Calculated properties

Compound, Symmetry, System, Theory, Remark, Magnetic moment per atom [μB per atom], measured
GaMnMoC(11-20), "P-3m1, no. 164", 7.4 Å thin film, hybrid DFT (HSE06), -, 0.83, -
MnPdCaGe2(100), "I-4m2, no. 119", 6.2 Å thin film, hybrid DFT (HSE06), -, 0.81, -
Co4Rh, "R-3m, no. 166", -, DFT-PBEsol, -, 1.44, -
UPt5, F-43m, -, hybrid DFT (HSE06), -, 0.29, -
PtFe2(001), "I4_1/amd, no. 141", 5.6 Å thin film, DFT-PBEsol, -, 2.10, -
CuTiZr, -, "film, in (110) orientation,, ≈9 Å thick, Cu → Au substitution at the outermost Cu sites", HISS, -, 0.38, -
Sc6SiSe5, -, "(010) film, about 12 Å thick ({110} on the underlying cubic axes), with Fe for the outermost Sc", DFT-PBEsol, -, 0.49, -
Ni4CoRh4(110), "I4/mmm, no. 139", 10.8 Å thin film, DFT (LDA), -, 0.64, -
MnAgSe2, "R3m, no. 160", -, optPBE-vdW, not the ground state, 0.94, -
Al2Co3Si, "P4/mmm, no. 123", -, HISS, -, 0.35, -
YbMn2Ge2, I4/mmm, "(100) surface, 5.8 Å film", DFT (r2SCAN), 4f moments left out, 1.27, -
UPS, P4/nmm, -, hybrid DFT (HSE06), -, 0.71, "saturation moment per atom 0.3433 μB (single crystal, 20 K, vibrating-sample magnetometry)"
NiPd3Mn4, "Fmmm, no. 69", -, BEEF-vdW, -, 2.18, -
Pt2VS3Se3, "Cm, no. 8", -, HSE06+D3(BJ), -, 0.11, -
NiSr2F6, "P-3m1, no. 164", -, DFT-PBEsol, -, 0.22, -
NiRh2Cs2S4, -, "film, in (110) orientation,, ≈8-Å-thick layer with the outermost S substituted by Te, indices in the ordered crystal's lattice basis", DFT-PBEsol, doubtful, 0.01, -